{"compound": "cubic titanium(IV) carbide", "expt.": "bulk modulus = 242 GPa (rock-salt)", "method": "vdW-DF3-opt2", "B_0 [GPa]": 261}
{"compound": "perovskite samarium scandium oxide", "system": "on the r2SCAN structure", "expt.": "SmScO3 (Pnma): band gap = 5.55 eV (film, ellipsometry)", "method": "TASK", "remark": "4f levels left out", "theoretical bandgap [eV]": 5.64}
{"compound": "CuFeS2", "space_group": "I-42d", "expt.": "a = 5.292, c = 10.407 Å (α-chalcopyrite, tetragonal, powder, X-ray diffraction)", "method": "PBE", "lattice parameter a [Å]": 5.266, "cell length c [Å]": 10.375}
{"compound": "hcp scandium", "space_group": "P6₃/mmc, No. 194", "method": "HSE06+D3", "Sc spin magnetic moment m_s [μB]": 0.46}
{"compound": "B20 manganese silicide", "expt.": "saturation moment per atom = 0.2 μB (cubic B20, single crystal, SQUID magnetometry)", "method": "r2SCAN", "net magnetic moment μ [Bohr magnetons per atom]": 1.01}
{"compound": "YSi2", "space_group": "P6/mmm", "expt.": "a = 3.85, c = 4.14 Å (AlB2 type)", "method": "BEEF-vdW", "lattice parameter a [Å]": 4.083, "cell length c [Å]": 3.951}
{"compound": "B₆P (boron subphosphide)", "space_group": "R3̄m, No. 166", "method": "r2SCAN", "cell volume per atom [Å³ per atom]": 8.7}
{"compound": "InAlP₂", "space_group": "I4̄2d, No. 122", "method": "AM05", "ΔE_f [eV atom⁻¹]": -0.38}
{"compound": "alpha-tetraphosphorus trisulfide", "expt.": "formation enthalpy = -37 kcal/mol (298 K)", "method": "PBE", "remark": "it relaxed far from the starting structure", "ΔE_f [eV atom⁻¹]": -0.17}
{"compound": "half-Heusler ZrCoSb", "space_group": "F4̄3m, No. 216", "method": "r2SCAN", "elastic constant C33 [GPa]": 293, "elastic constant C44 [GPa]": 73.0, "elastic constant C66 [GPa]": 73.0}
{"compound": "C15 yttrium dialuminide", "expt.": "formation enthalpy = -160.4 kJ/mol, or -0.5542 eV/atom (Calvet calorimetry)", "method": "r2SCAN", "ΔE_f [eV atom⁻¹]": -0.58}
{"compound": "delafossite LaCuO₂", "space_group": "R3̄m, No. 166", "expt.": "highest zone-centre phonon = 652 cm⁻¹ (3-layer polytype, powder, Raman)", "method": "PET-OMat, harmonic, on a structure that the potential relaxed and DFT didn't", "remark": "without LO-TO splitting", "maximum zone-center phonon frequency (no LO-TO splitting) [1/cm]": 633}
{"compound": "K3Cu3Th2S7", "space_group": "Cmcm", "method": "vdW-DF-cx", "lattice parameter a [Å]": 4.017, "cell parameter along the b axis [Å]": 14.026, "cell length c [Å]": 24.449}
{"compound": "CsCu₂I₃", "space_group": "Cmcm, No. 63", "expt.": "volume = 34.94 Å³/atom (diffraction)", "method": "PBEsol", "cell volume per atom [Å³ per atom]": 33.4}
{"compound": "Ba₃ZnSb₂O₉", "space_group": "P6₃/mmc, No. 194", "method": "RPBE", "theoretical bandgap [eV]": 1.87}
{"compound": "CsTbCdSe3", "space_group": "Cmcm", "method": "vdW-DF-cx", "ΔE_f [eV atom⁻¹]": -1.39}